Computed values

* Ge3Si3N8 [Pm], neutral N vacancy (site 5 of 8), periodic cell with 28 atoms: DFT-PBE (remark: doubtful) net spin moment of the cell 0.346 μB, largest spin moment on one atom 0.098 μB
* zirconium (Zr), (111)-oriented film, ca. 10 Å thick, outermost zirconium exchanged for tantalum: DFT (r2SCAN) work function 4.60 eV
* Na4SnS4 [P-421c], (001) surface, 14.0 Å film: DFT-PBE surface energy 0.35 J/m2
* AgCu5Sn2 [Pmm2], Ga at the Sn position (site 1 of 2), x_Ga = 25%: rSCAN density of states within about 0.4 eV of the Fermi level 0.247 states/eV per atom
* TiMoAg2Al4 [P4/mmm]: DFT-PBEsol lattice constant a 4.436 Å, lattice constant c 6.315 Å
* Mg3SSe2 (11-20) surface [P3m1], thickness t = 8.3 Å: MS2 ionization energy 6.46 eV
* Si3CGe2 [Cm], B at the C position (site 2 of 2), x_B = 8.33%: DFT-PBEsol density of states within about 0.4 eV of the Fermi level 0.130 states/eV per atom
* MgCdSSe [Pmm2], Sb substituting for Se (site 1 of 3), 1 in 6: SevenNet-0 (machine-learned potential) substitution energy 2.37 eV
* Al6SiGe [P-6m2]: DFT-PBE density of states within about 0.4 eV of the Fermi level 0.445 states/eV per atom, highest zone-centre vibration of the computed cell 314.4 cm⁻¹, energy of mixing from Al3Ge and Al3Si in the P63/mmc structure 4.399 meV/atom
* HfWO4 (101) surface [P4/mmm], thickness t = 11.5 Å: DFT-PBEsol work function 3.81 eV
* 4H-silicon carbide: PET-OMAD-S (machine-learned potential) formation energy -0.27 eV/atom; vs lab value: formation enthalpy -66.6 kJ/mol, or -0.345 eV/atom (4H)
* Sr2CaAsBr3 [P4/mmm]: DFT-PBEsol (remark: doubtful) static dielectric constant 12.1
* B2 TiRu [Pm-3m], neutral Ru vacancy, 32-site supercell, μ_Ti at the Ti-rich limit: DFT (LDA) (remark: doubtful: it includes the strain energy of another functional's geometry) formation energy 1.65 eV
* TaNbC2 (11-20) surface [P-6m2], thickness t = 7.4 Å: DFT-PBEsol mean distance to the nearest neighbour 2.071 Å, distance between the film's outermost nuclei 5.964 Å, shortest distance between two atoms 2.014 Å
* Fe5Co4Pt [P4/mmm], Ni at the Co position (13-fold site), x_Ni = 25%: LAK density of states within about 0.4 eV of the Fermi level 0.478 states/eV per atom, spin polarisation near the Fermi level -51.38 %, net spin moment of the cell 21.61 μB, largest spin moment on one atom 3.202 μB
* MgBe2PN [C2/m]: DFT-PBEsol formation energy -0.60 eV/atom
* C11b Zr2Pd (100) surface, thickness t = 5.0 Å: DFT-PBEsol (remark: doubtful: the cell's symmetry or starting geometry may have kept it from a lower structure) surface energy 2.11 J/m2
* Ti4CN3 [R-3m]: DFT-PBEsol density of states within about 0.2 eV of the Fermi level 0.361 states/eV per atom
* NaHg, (001)-oriented film, ca. 8 Å thick, outermost mercury exchanged for gallium: DFT-PBE density of states within about 0.2 eV of the Fermi level 0.805 states/eV per atom
* L10 FeNi: DFT-PBEsol density of states within about 0.4 eV of the Fermi level 0.799 states/eV per atom, spin polarisation near the Fermi level -28.00 %, largest spin moment on one atom 2.529 μB, Drude plasma energy (mean over directions) 6.370 eV, Drude plasma energy (in the basal plane) 6.489 eV, Drude plasma energy (along c) 6.124 eV; vs lab value: FeNi (alloy, Fm-3m): ordered moment 2.6 μB (for Fe, neutron diffuse scattering)
* ZrTiSe4, Cl at the Se position (next to 2 Ti and 1 Zr) in a sheet, 1/24 substitution: DFT (LDA) work function 5.52 eV
* SnPtS4 [Imma]: SevenNet-0 (machine-learned potential) volume 23.2 Å³/atom
* BaAg2TiS4 [I222], (010) surface, 10.5 Å film: DFT (LDA) ionization energy 5.65 eV
* MoSeTe [Cm], sheet, 1 layer: DFT (r2SCAN) computed band gap 1.37 eV
* SiWN2 [P3m1]: DFT-PBE computed band gap 0.00 eV
* Mo4Se3Te5 [Pm], W substituting for Mo (site 3 of 4), 1 in 8: rVV10 lattice constant a 6.260 Å, lattice constant b 3.469 Å, lattice constant c 13.72 Å, mean distance from the doped site to its 8 nearest neighbours 2.802 Å, change in volume per atom 0.266 %
* chalcopyrite CuBS2: DFT (r2SCAN) lattice constant a 4.989 Å, lattice constant c 9.032 Å; vs lab value: a = 5.044, c = 8.947 Å (powder X-ray diffraction)
* CdZn2Te3 (100) surface [I-4m2], thickness t = 6.6 Å: HSE06@PBE computed smallest direct gap 2.394 eV
* ZrTi2N3 [I4/mmm], Pb substituting for Ti, 1 in 10: r2SCAN+SOC density of states within about 0.4 eV of the Fermi level 0.365 states/eV per atom
* alpha-tungsten disilicide, neutral W vacancy, periodic cell with 27 atoms: DFT (LDA) density of states within about 0.4 eV of the Fermi level 0.159 states/eV per atom
* cubic Laves phase HfZn2: DFT-PBE (remark: doubtful) density of states within about 0.4 eV of the Fermi level 0.904 states/eV per atom
* 3R-MoS2 [R3m], sheet, 1 layer: DFT (LDA) electron affinity 4.36 eV; vs lab value: MoS2 (P63/mmc): electron affinity 4 eV